DFT results

Al₅N₃PAs (No. 44); WC; density of electronic states g(E) within roughly 0.2 eV on either side of the Fermi level: 0.046 states/eV per atom
body-centered cubic Ag, at 2 GPa; r2SCAN; density of electronic states g(E) within roughly 0.2 eV on either side of the Fermi level: 0.268 states/eV per atom; average vF: 14.46 10⁵ m/s; elastic constant C11: 105.9 GPa; elastic constant C12: 115.2 GPa; elastic constant C44: 64.49 GPa
Mn3Ga (P63/mmc); MS-PBEl; density of electronic states g(E) within roughly 0.2 eV on either side of the Fermi level: 1.011 states/eV per atom; degree of spin polarisation around EF: 2.54 %; highest spin magnetic moment among all atomic sites: 1.804 μB [observed: Mn3Ga (I4/mmm): ordered moment = 2 μB (powder, for Mn, neutron diffraction)]
ordered Mg₀.₂₅Cd₀.₂₅Hg₀.₅Se (No. 99); PBEsol; density of electronic states g(E) within roughly 0.2 eV on either side of the Fermi level: 0.398 states/eV per atom
V3Mo4 (I4/mmm), +1.5% biaxial strain in the (110) plane; r2SCAN; density of electronic states g(E) within roughly 0.2 eV on either side of the Fermi level: 0.611 states/eV per atom; strain energy: 6.541 meV/atom; avg. in-plane stress (+ = tension): 4.624 GPa
AlWTiC (No. 187), +0.5% uniaxial strain along [1-100]; PBEsol; density of electronic states g(E) within roughly 0.2 eV on either side of the Fermi level: 0.530 states/eV per atom; strain energy: 0.267 meV/atom; σ (uniaxial, tension positive): 1.463 GPa
CdGeS₂ (No. 123), on the lattice of MgGeS2; PBEsol; density of electronic states g(E) within roughly 0.2 eV on either side of the Fermi level: 0.094 states/eV per atom; polycrystalline shear modulus in the Voigt-Reuss-Hill approximation: 45.28 GPa; E_VRH: 118.4 GPa; elastic constant C11: 160.8 GPa; elastic constant C12: 102.9 GPa; elastic constant C13: 42.58 GPa
Pt3AuSi6 (R-3m); BEEF-vdW; density of electronic states g(E) within roughly 0.2 eV on either side of the Fermi level: 0.188 states/eV per atom